First-principles data

tetragonal BaZnGa2Al (I-4m2, #119) | HSE06 hybrid DFT | atomic volume 22.4 A^3/atom
rhombohedral CdRuF6 (R-3, #148) | r2SCAN meta-GGA (remark: without LO-TO splitting) | highest Γ-point phonon frequency 621 cm-1
rhombohedral KIrS2 (R3m, #160) | DFT (PBEsol) | elastic stiffness constant C13 41.25 GPa | elastic stiffness constant C33 98.12 GPa | elastic stiffness constant C44 29.50 GPa | Poisson's ratio (Voigt–Reuss–Hill average) 0.279 | longitudinal wave velocity of the polycrystalline aggregate 4.585 km/s | transverse sound velocity vt of the polycrystalline aggregate 2.541 km/s
hexagonal LaRh2Zn3 (P6/mmm, #191) | vdW-DF3-opt1 (remark: doubtful: it includes the strain energy of another functional's geometry) | E_form -0.53 eV/atom
tetragonal CaCuTeF (P4/nmm, #129) | vdW-DF3-opt2 | elastic stiffness constant C44 -0.47 GPa
hexagonal Zr5Zn (P-62m, #189) | HSE06 hybrid DFT | computed bandgap energy 0.00 eV
rhombohedral FrRb2Ag3Bi2 (R-3m, #166) | HSE06 hybrid DFT | computed lowest direct band-gap energy E_dir 1.707 eV
orthorhombic PdP2O6 (Pmna, #53) | r2SCAN meta-GGA | atomic volume 13.6 A^3/atom [expt.: volume = 13.41 Å³/atom (diffraction)]
rhombohedral CaCd2ZnTe4 (R3m, #160) | DFT-LDA | harmonic mean of the directional hole effective masses 0.362 mₑ
rhombohedral TlS3Cl (R3m, #160) | r2SCAN meta-GGA (remark: without LO-TO splitting) | highest Γ-point phonon frequency 568 cm-1
LaZn4In (Cmmm), on the lattice of LaCu4In | r2SCAN+SOC | computed bandgap energy 0.00 eV
orthorhombic WMoIrRu (Pmmm, #47) | PET-OMat-S (machine-learned potential) | E_form -0.14 eV/atom
Be5STe4 (R3m), -1% biaxial strain in the (10-10) plane | HSE06 hybrid DFT | computed lowest direct band-gap energy E_dir 2.678 eV | strain energy 1.922 meV atom⁻¹ | mean biaxial stress (tension positive) -1.510 GPa
rhombohedral Mg2Co3As (R-3m, #166) | DFT (PBEsol) | transverse sound velocity vt of the polycrystalline aggregate 3.418 km/s | θD from elastic constants 480.6 K
HfZrTi2Ta4Ge4 (Amm2) | HSE06 hybrid DFT | atomic volume 17.7 A^3/atom
tetragonal YGaN2 (P-4m2, #115), +1% uniaxial strain along [100] | r2SCAN meta-GGA | strain energy 0.614 meV atom⁻¹ | stress along the uniaxial loading direction (positive for tension) 1.402 GPa
trigonal Na2ThCl6 (P-31m, #162) | r2SCAN+D3(BJ) | atomic volume 28.4 A^3/atom
In3Al2N3As2 (R3m) | r2SCAN meta-GGA (remark: doubtful) | density of states within about 0.2 eV of the Fermi energy 0.081 states/eV per atom
tetragonal AgCuTlInS4 (I-4, #82) | DFT (PBEsol) | lowest zone-centre optic mode frequency (negative when imaginary) 44.59 cm-1
monoclinic In2Te5 (C2/m, #12) | DFT-LDA | B0 32 GPa
Mg4Te7O (R3) | DFT-LDA | E_form -0.73 eV/atom
rhombohedral ordered GaP0.6Sb0.4 (R3m, #160), +2% biaxial strain in the (11-20) plane | PET-OMat-S (machine-learned potential) | strain energy 7.588 meV atom⁻¹ | mean biaxial stress (tension positive) 2.403 GPa
Sn3SiO8 (C2/m) | HSE06 hybrid DFT | computed lowest direct band-gap energy E_dir 3.248 eV
BaEu3Zn2 (P4mm) | r2SCAN meta-GGA | elastic stiffness constant C13 10.80 GPa | elastic stiffness constant C33 25.24 GPa | elastic stiffness constant C44 14.47 GPa | largest on-site spin moment 7.074 μB | Poisson's ratio (Voigt–Reuss–Hill average) 0.202 | longitudinal wave velocity of the polycrystalline aggregate 2.509 km/s
cubic BN, +1% biaxial strain in the (111) plane | BLYP+D3(BJ) | atomic volume 6.1 A^3/atom [expt.: unstrained BN (F-43m): volume = 5.91 Å³/atom (diffraction)]
tetragonal PbZn3O4 (P-4m2, #115) | HSE06 hybrid DFT | computed bandgap energy 1.41 eV
RbCN (Pmmn) | optB88-vdW | harmonic mean of the directional hole effective masses 2.311 mₑ
KLiCdSe2 (I-4m2) | r2SCAN meta-GGA | effective mass of electrons 0.21 mₑ
cubic Al (Fm-3m, #225), -3.6% uniaxial strain along [111] | r2SCAN meta-GGA (remark: doubtful: the cell may not be fully relaxed) | phonon-induced electrical resistivity parallel to the basal plane at 300 K 1.851 micro-ohm cm | e-ph resistivity at 300 K (I ∥ c) 2.018 micro-ohm cm | electron-phonon coupling parameter 0.341 | average distance an electron travels between collisions at 300 K 30.24 nm [expt.: unstrained Al (Fm-3m): resistivity = 2.67 μΩ cm (bulk), resistivity = 2.655 μΩ cm (293 K, 99.96% pure), electron–phonon coupling constant = 0.38 (by McMillan's formula)]
triclinic PtSe2Br6 (P-1, #2) | PET-OMat-S+D3(BJ) (machine-learned potential) | atomic volume 30.4 A^3/atom
orthorhombic SrCaPt2Ga (Imm2, #44), -1.5% biaxial strain in the (010) plane | DFT (PBEsol) (remark: without LO-TO splitting) | highest Γ-point phonon frequency 225 cm-1
RbKPdBr4 (Pmmm), +3.38% shear strain between [001] and [100] | DFT (PBEsol) (remark: without LO-TO splitting) | highest Γ-point phonon frequency 257 cm-1